Simulation summary

According to DFT (PBEsol), tetragonal Cs6Au4BrCl [I4/mmm, no. 139] has a lowest Γ-point phonon frequency excluding acoustic modes (imaginary reported as negative) of 18.11 cm⁻¹, an orientationally averaged electronic relative permittivity ε_r,∞ of 4.737, a directionally averaged long-wavelength refractive index of 2.176 and a birefringence (n_e − n_o) of -0.104. At the WC level, tetragonal SrMg2Si2 [I4/mmm, no. 139] (remark: doubtful: it includes the strain energy of another functional's geometry) shows an enthalpy of formation of -0.37 eV atom⁻¹. According to HSE06 hybrid DFT, tetragonal ruthenium(IV) oxide [P4_2/mnm, no. 136] has a cell volume per atom of 10.2 A^3/atom. Experiment gives it a volume of 10.45 Å³/atom (diffraction). According to HSE12s, hexagonal YZrB4 [P6/mmm, no. 191] (periodic 1/1 multilayer) has a C33 of 414.6 GPa, a C44 of 222.6 GPa, a ν (Hill average) of 0.118, a longitudinal wave velocity of the polycrystalline aggregate of 9.410 km/s, a transverse wave speed c_T in a polycrystalline solid of 6.193 km/s and an elastic Debye temperature θ_D of 908.0 K. According to r2SCAN+D3(BJ), tetragonal scheelite BVO (uniaxially strained by +2% along [001]) has a lowest Γ-point phonon frequency excluding acoustic modes (imaginary reported as negative) of 57.58 cm⁻¹, an orientationally averaged electronic relative permittivity ε_r,∞ of 6.421, a directionally averaged long-wavelength refractive index of 2.534 and a birefringence (n_e − n_o) of -0.208. In the lab, unstrained BiVO4 (phase not stated) shows a refractive index of 2.45 (single crystal, at 670 nm, mean refractive index). According to DFT (PBEsol), tetragonal Ba3TiSe5 [I4/mcm, no. 140] has an elastic Debye temperature θ_D of 216.5 K. According to r2SCAN+rVV10, triclinic In4BiSb3S4 [P1, no. 1] has a hole effective mass (harmonic mean over directions) of 0.547 m0 and a mixing energy relative to InSbS and InBiS in the C2/m structure of -0.517 meV per atom. According to DFT (PBEsol), hcp Zn [P63/mmc] has a cell volume per atom of 13.9 A^3/atom. As measured, it has a volume of 15.21 Å³/atom (diffraction). At the DFT (PBEsol) level, Ti3GaC2 MAX phase (remark: without LO-TO splitting) shows an ω_max(Γ) of 673 cm⁻¹. According to PBE0-1/3, rhombohedral CsNdO2 [R-3m, no. 166] (pressurized to 2 GPa) has a largest atomic spin magnetic moment of 2.853 μ_B. At the HSE06 hybrid DFT level, 3R delafossite YCuO2 ((11-20) plane strained biaxially by +2%) shows a cell volume per atom of 15.7 A^3/atom. At the HSE06 hybrid DFT level, tetragonal Ta5Hg [P4/mmm, no. 123] (same cell size and shape as Zr5Hg) (remark: without LO-TO splitting) shows an ω_max(Γ) of 169 cm⁻¹.